NaCu3O2 (R-3m)
functional: GW (G0W0@PBE)
computed energy gap: 2.51 eV

Zr3Ag3Hg2 (Pmm2, orthorhombic), at p = 2 GPa
functional: DFT (PBEsol)
computed energy gap: 0.00 eV

Mg2PI (R3m, rhombohedral)
functional: PBE+D3
computed energy gap: 1.17 eV

RuFe4 (Fmmm, orthorhombic)
functional: DFT (PBEsol)
computed energy gap: 0.00 eV

wurtzite cadmium oxide, +3% (11-20) biaxial strain, out-of-plane dimension fixed
functional: DFT (PBE)
computed energy gap: 0.00 eV
measured: unstrained CdO (Fm-3m): optical gap = 2.1 eV (mostly optical gaps, may exceed electronic gap)

Ta2O5 (Pmmn)
functional: HSE06@PBE
computed energy gap: 4.17 eV
measured: Ta2O5 (phase not stated): band gap = 4.0 eV (n-type)

Cd5ZnS6 (R3, rhombohedral), (0001) in-plane biaxial strain of -3%
functional: PBE0@PBE
computed energy gap: 2.89 eV

KAgBr2 (P-3m1, trigonal)
functional: HSE06@PBE
computed energy gap: 3.57 eV

Sr2PH (P3m1, trigonal)
functional: hybrid DFT (HSE06)
computed energy gap: 2.26 eV

tetragonal hafnium oxide
functional: optB88-vdW
computed energy gap: 4.58 eV
measured: HfO2 (monoclinic, P21/c): band gap = 5.31 eV (powder, 300 K, diffuse reflectance)

Sr2HfSnO6 (I4/m, tetragonal)
functional: DFT (PBEsol)
computed energy gap: 4.16 eV

fluorite-type magnesium fluoride
functional: HSE06@PBE
computed energy gap: 8.65 eV
measured: MgF2 (P42/mnm): band gap = 12.4 eV (reflectance)